Computed values

With DFT-r2SCAN, we obtain for RuCo2Si6 (Immm) a volume of 13.3 Å³/atom.
With DFT-PBEsol, we obtain for MnFe2Co4Ni5 (Pmmm) (at 12 GPa) a volume of 10.0 Å³/atom.
Calculations on cubic germanium monosulfide (Fm3̄m) with DFT (LDA) yield a volume of 18.5 Å³/atom. Experimentally, GeS (Pnma) has a volume of 20.48 Å³/atom (diffraction).
With PBE+D3(BJ), we obtain for Cd2AsPTe6 (Cm) (+1.5% uniaxial strain along [010]) a volume of 30.7 Å³/atom.
With PET-OMat-S (machine-learned potential), we obtain for monoclinic InNbO₂Te₂ (P2₁) a volume of 23.0 Å³/atom.
Calculations on monoclinic ordered NbAs₀.₂₅P₀.₇₅ (C2) with DFT (LDA) yield a volume of 15.8 Å³/atom.
Calculations on Co2NiSi6 (Cmmm) with DFT-PBEsol yield a volume of 12.7 Å³/atom.
With SCAN, we obtain for alpha-GeTe (R3m) a volume of 26.7 Å³/atom. When GeTe (Fm-3m) is measured, the volume is 26.81 Å³/atom (diffraction).
Calculations on trigonal VWC (P3m1) with SevenNet-l3i5 (machine-learned potential) yield a volume of 11.9 Å³/atom.
With PET-OMat-S (machine-learned potential), we obtain for CrFeCo4Ge2 (R-3m) (+2% biaxial strain in the (0001) plane) a volume of 12.2 Å³/atom.
Calculations on Fe7Co4Ni3 (P4/mmm) (at 8 GPa) with DFT-PBEsol yield a volume of 10.6 Å³/atom.
With DFT-PBEsol, we obtain for rhombohedral YScIn₂N₄ (R3̄m) a volume of 12.6 Å³/atom.
Calculations on hexagonal Be₅Zr (P6/mmm) with RPBE yield a volume of 10.6 Å³/atom.
With DFT (LDA), we obtain for cubic FeSi (iron monosilicide) (F4̄3m) (remark: doubtful) a volume of 15.8 Å³/atom.
Calculations on orthorhombic Zn₂SnO₄ (zinc orthostannate) (Pbam) with DFT-PBE yield a volume of 12.1 Å³/atom.
With PET-OMat-S (machine-learned potential), we obtain for trigonal Sn₃Ge₂C (P3m1) a volume of 23.9 Å³/atom.
Calculations on AlN (P-6m2) with rev-vdW-DF2 yield a volume of 11.9 Å³/atom. As measured, AlN (P63mc) has a volume of 10.43 Å³/atom (diffraction).
Calculations on rhombohedral MgBi₂TiO₆ (R3) (+0.8% isotropic strain within the (0001) plane) with DFT (LDA) yield a volume of 12.1 Å³/atom.
With DFT-PBE, we obtain for tetragonal HfNb₂CN₂ (I4mm) a volume of 11.3 Å³/atom.
With DFT-PBE, we obtain for tetragonal NbW₂Mo (P4mm) a volume of 16.5 Å³/atom.
Calculations on tetragonal YPaO₄ (I4₁/amd) (+1.5% isotropic strain within the (001) plane) with r2SCAN+D3(BJ) yield a volume of 13.1 Å³/atom.
Calculations on trigonal Gd₂Fe₅Si₈ (P3̄m1) with PBE+U yield a volume of 14.3 Å³/atom.
Calculations on monoclinic GeSi₂O₆ (C2) (+1.6% isotropic strain within the (100) plane) with rigid-ion Morse (force field) yield a volume of 14.1 Å³/atom.
With DFT-PBEsol, we obtain for monoclinic Zr₃CrN₄ (C2/m) (at a pressure of 10 GPa) a volume of 10.9 Å³/atom.
Calculations on tetragonal IrCo₂NiSi₈ (P4/mmm) (at a pressure of 4 GPa) with DFT-PBEsol yield a volume of 13.0 Å³/atom.
With DFT-PBE, we obtain for hexagonal Y₂Mn₂N₃Cl₃ (P6̄m2) a volume of 18.1 Å³/atom.
Calculations on tetragonal FePt₂Ni (P4/mmm) (+3% isotropic strain within the (110) plane) with DFT-PBE yield a volume of 14.3 Å³/atom.
With r2SCAN+rVV10, we obtain for GeCr2SiSe6 (R3) a volume of 22.3 Å³/atom.
Calculations on trigonal Al₃PAs₂ (P3m1) (+0.5% isotropic strain within the (0001) plane) with PBE+D3(BJ) yield a volume of 22.1 Å³/atom.
Calculations on monoclinic InAl₅N₆ (Cm) with PET-MAD-S 1.6 (machine-learned potential) yield a volume of 11.2 Å³/atom.
Calculations on ZnSiO3 (C2/m) with DFT-PBE yield a volume of 9.8 Å³/atom. In the lab, ZnSiO3 (C2/c) shows a volume of 11.05 Å³/atom (diffraction).
With DFT-r2SCAN, we obtain for orthorhombic CdVO₃ (Cmcm) (input structure: Cmcm, No. 63) a volume of 16.3 Å³/atom. In the lab, CdVO3 (Pnma) shows a volume of 13.39 Å³/atom (diffraction).